| Formula | Symmetry | Case | experiment | Theory | Remark | Calculated widest gap in the density of states around EF [eV] | Calculated HOMO-LUMO energy gap ΔEHL [eV] |
|---|---|---|---|---|---|---|---|
| CdZn2S3 | I-4m2 | Au substituting for Cd, 1 in 5 | - | RPBE | doubtful: the moment doesn't fit the electron count, so bands are partly filled on this k-mesh | 1.270 | 0.000 |
| Ga3P2As | P3m1, #156 | point defect Si(P) (site 2 of 2), substituted fraction x = 1/8 | - | WC | - | 0.981 | 0.000 |
| t-ZrO2 | - | neutral point defect Zr(i), calculated in a cell of 24 atoms | undoped ZrO2 (tetragonal, P42/nmc): band gap 5.8 eV | PBE0@PBE | - | 3.122 | 2.447 |
| ordered Sn0.75Ge0.25O2 | Pmmm, #47 | neutral point defect V(Sn) (site 1 of 3), calculated in a cell of 24 atoms | - | DFT-PBE | - | 1.091 | 0.000 |
| ordered Sb2Se1.5Te1.5 | - | 2D form | - | DFT-r2SCAN | - | 0.779 | 0.779 |
| InAlS3 | R-3, #148 | point defect Cl(S), substituted fraction x = 1/18 | - | DFT-PBEsol | doubtful: the moment doesn't fit the electron count, so bands are partly filled on this k-mesh | 0.961 | 0.000 |
| ordered CdS0.6Se0.4 | R3m, #160 | - | - | DFT-PBEsol | - | 0.549 | 0.549 |
| Se | P3121 | S substituting for Se, 1 in 27 | undoped Se (P3121): band gap 1.8 eV (298 K) | PBE+D3(BJ) | - | 0.570 | 0.570 |
| ordered W0.75Mo0.25S2 | Pmm2, #25 | - | W0.75Mo0.25S2 (alloy, P63/mmc): band gap 2.27 eV (1 layer, 300 K, scanning tunnelling spectroscopy) | PBE+D3(BJ) | - | 0.807 | 0.807 |
| antiferrodistortive SrTiO3 | - | - | band gap 3.26 eV (perovskite, single crystal, 3 K, optical absorption) | DFT-r2SCAN | - | 2.386 | 2.386 |
| WMoS2Se2 | P-6m2, #187 | - | WMoS2Se2 (alloy, P63/mmc): optical gap 1.74 eV (nanostructure, UV-Vis absorbance) | HSEsol | - | 1.358 | 1.358 |
| ordered Sc0.5In0.5N | R-3m, #166 | point defect O(N), substituted fraction x = 1/14 | - | DFT-PBE | - | 2.030 | 0.000 |